| crystal | space group | case | method | remark | result | expt. |
|---|---|---|---|---|---|---|
| Ti₂CoPd₂Si₄ | P3̄m1 | +1.6% axial strain in the [112̄0] direction | r2SCAN+rVV10 | - | cell volume per atom 15.4 Å3/atom | - |
| sulphur | I4/mmm | under an applied pressure of 1 GPa | optB88-vdW | - | cell volume per atom 21.7 Å3/atom | S (Fddd) at ambient pressure: volume 25.76 Å³/atom (298 K, diffraction) |
| V₂Re₂C₃ | C2/m | - | DFT (r2SCAN) | - | crystal density 11.91 g/cm³; ⟨d_NN⟩ 2.077 angstrom; unit cell dimension a 9.747 angstrom; lattice parameter b 2.890 angstrom; c-axis lattice parameter 5.112 angstrom; lattice angle β of the conventional cell 98.88 deg | - |
| Mn₄RhPt | F4̄3m | - | PET-OMat-S (machine-learned potential) | not the ground state | isotropic aggregate V_P 5.060 km s⁻¹; S-wave velocity of the polycrystalline material 2.712 km s⁻¹; Debye temperature Θ_D from the average sound velocity 389.9 K | - |